DFT results

## CaO, +2.4% (001) biaxial strain
DFT-PBEsol results
calculated smallest direct gap: 3.897 eV
measured: unstrained CaO (Fm-3m): smallest direct gap 7.08 eV (assigned to Γ though others put the least direct gap at X, at an unstated temperature)

## CdCl2-type CdBr2 in R-3m, +3% uniaxial strain along [11-20]
DFT (LDA) results
volume: 27.2 Å³ per atom

## cubic Li3Bi in Fm-3m, with the lattice vectors of Li3Sb
GW (G0W0@PBE) results
calculated smallest direct gap: 2.183 eV

## B4 MgO
DFT-PBEsol results
elastic constant C13: 100.1 GPa
elastic constant C33: 105.4 GPa
elastic constant C44: 61.56 GPa
Poisson's ratio (Hill average): 0.339
longitudinal speed of sound in a polycrystal: 7.722 km/s
transverse speed of sound in a polycrystal: 3.811 km/s
measured: MgO (Fm-3m): longitudinal speed of sound 9.71 km/s (Voigt-Reuss-Hill average of measured elastic constants); MgO (cubic, Fm-3m): Poisson's ratio 0.18; MgO (periclase, Fm-3m): transverse speed of sound 6.01 km/s (298 K, isotropic average from elastic moduli)

## trigonal CaZn2P2 in P-3m1, at 20 GPa
PET-MAD-S 1.6+D3(BJ) (machine-learned potential) results
volume: 15.5 Å³ per atom
measured: CaZn2P2 (P-3m1) at ambient pressure: volume 19.31 Å³/atom (diffraction)

## 3R-LaCuO2
DFT-PBEsol results
lowest optical phonon at the zone centre (negative if imaginary): 114.6 cm⁻¹
lattice thermal conductivity across the c axis at 300 K: 12.51 W/(m K)

## rhombohedral ordered In0.25Al0.75P in R3m
rSCAN results
hole mass (harmonic mean over directions): 0.366 m_e

## Ti2AlN MAX phase
DFT-PBEsol results
volume: 12.9 Å³ per atom

## NiSi3P4 in I-42m, +1% biaxial strain in the (001) plane
DFT-PBEsol results
strain normal to the (001) plane: -0.957 %

## rock-salt HfN in Fm-3m
DFT-PBEsol results
density: 14.12 g/cm³
mean distance to the nearest neighbour: 2.245 Å
lattice constant a: 4.490 Å
mean distance from the Hf site to its 6 nearest neighbours: 2.245 Å
measured: density 13.94 g/cm³ (cubic, theoretical (X-ray) density), a = 4.52 Å (fcc)

## NaCl-type CaS, at 4 GPa
DFT-r2SCAN results
volume: 21.9 Å³ per atom
measured: CaS (Fm-3m) at ambient pressure: volume 23.03 Å³/atom (diffraction)

## rhombohedral MoB2, +1.5% (0001) biaxial strain
DFT-PBEsol results
resistivity times mean free path, ρλ (along c): 7.059 10⁻¹⁶ Ω m²
energy relative to the unstrained cell: 7.887 meV/atom
mean in-plane stress, positive in tension: 8.971 GPa

## orthorhombic ordered Hf0.25Ti0.75N in Cmmm
DFT-PBEsol results
resistivity at 300 K: 18.6 μΩ cm

## TaWMoAs3 in P3m1
SevenNet-0 (machine-learned potential) results
volume: 16.8 Å³ per atom

## Li4IBr3 in Pm-3m
DFT (LDA) results
formation energy: -1.73 eV per atom

## tetragonal Ru3Ag in P4/mmm
PET-OMAD-S (machine-learned potential) results
elastic constant C44: 131.6 GPa
Poisson's ratio (Hill average): 0.288
longitudinal speed of sound in a polycrystal: 5.709 km/s
transverse speed of sound in a polycrystal: 3.117 km/s
elastic Debye temperature: 427.9 K

## Ti2NbCN2 in P3m1
PET-OMat-S (machine-learned potential) results
shear modulus (Hill average): 149.3 GPa
Young's modulus (Hill average): 377.1 GPa
elastic constant C11: 461.5 GPa
elastic constant C12: 160.1 GPa
elastic constant C13: 178.2 GPa
elastic constant C33: 427.9 GPa

## LiN3 in R-3m
DFT-PBEsol results
mean electron effective mass: 1.62 electron masses

## cubic Li2RhAl in F-43m, with the lattice vectors of Li2RhGa
DFT-PBEsol results
mean distance to the nearest neighbour: 2.561 Å
mean distance from the Al site to its 8 nearest neighbours: 2.561 Å

## rhombohedral CdPdF6 in R-3, with the lattice vectors of CdSnF6
DFT-PBEsol results
calculated smallest direct gap: 1.549 eV

## tetragonal ordered Mg0.5Zn0.5O in P4/mmm, +1.5% [001]/[100] shear strain
HSE06@PBE results
calculated band gap: 3.49 eV
measured: Mg0.5Zn0.5O (alloy, P63mc): band gap 4.5 eV (film)

## Pd
DFT-PBEsol results
shear modulus (Hill average): 52.08 GPa
Young's modulus (Hill average): 144.2 GPa
elastic constant C11: 246.3 GPa
elastic constant C12: 188.4 GPa
elastic constant C44: 77.19 GPa
Poisson's ratio (Hill average): 0.384
measured: shear modulus 48 GPa (fcc, 293 K), Young's modulus 117 GPa (cold worked), C11 234 GPa, C12 176.04 GPa (fcc, single crystal, 300 K, adiabatic), C44 71.2 GPa (fcc, 0 K), Poisson's ratio 0.39 (polycrystal, 295 K)

## ZnSe, at 1 GPa
AM05 results
hole mass (harmonic mean over directions): 0.234 m_e
measured: ZnSe (F-43m) at ambient pressure: hole mass 0.6 m_e (density-of-states)

## trigonal ZrWSi in P3m1
WC results
density of states within about 0.2 eV of the Fermi level: 0.545 states/eV per atom
mean Fermi velocity: 4.067 10⁵ m/s

## rock-salt TaC in Fm-3m, ε_biax = +1% in the (001) plane, all other strains zero
DFT-PBEsol results
resistivity times mean free path, ρλ (in the basal plane): 6.990 10⁻¹⁶ Ω m²
resistivity times mean free path, ρλ (along c): 7.047 10⁻¹⁶ Ω m²
energy relative to the unstrained cell: 6.145 meV/atom
mean in-plane stress, positive in tension: 8.732 GPa

## zinc-blende BAs, -2.4% (111) biaxial strain
GFN1-xTB (tight binding) results
hole mass (harmonic mean over directions): 0.212 m_e
energy relative to the unstrained cell: 20.05 meV/atom
mean in-plane stress, positive in tension: -10.76 GPa

## CsCl-type RuAl, +0.8% (001) biaxial strain
DFT-PBEsol results
volume: 13.3 Å³ per atom
measured: unstrained RuAl (Pm-3m): volume 13.39 Å³/atom (diffraction)

## trigonal YScN2 in P3m1
MACE-MPA-0 (machine-learned potential) results
remark: doubtful; without LO-TO splitting
highest zone-center phonon frequency: 506 cm⁻¹

## GaN, -2% uniaxial strain parallel to [0001]
DFT (LDA) results
volume: 11.1 Å³ per atom
measured: unstrained GaN (P63mc): volume 11.52 Å³/atom (diffraction)

## L12 Au3Ag
DFT (LDA) results
volume: 16.4 Å³ per atom

## rock-salt SrS in Fm-3m, -1.2% uniaxial strain parallel to [111]
optB88-vdW results
hole mass (harmonic mean over directions): 0.584 m_e
energy relative to the unstrained cell: 0.862 meV/atom
uniaxial stress, positive in tension: -0.821 GPa

## CrB-type CaSi
DFT-PBEsol results
density of states within about 0.2 eV of the Fermi level: 0.463 states/eV per atom
mean Fermi velocity: 3.733 10⁵ m/s
Drude plasma energy (mean over directions): 3.030 eV
resistivity times mean free path, ρλ (mean over directions): 24.04 10⁻¹⁶ Ω m²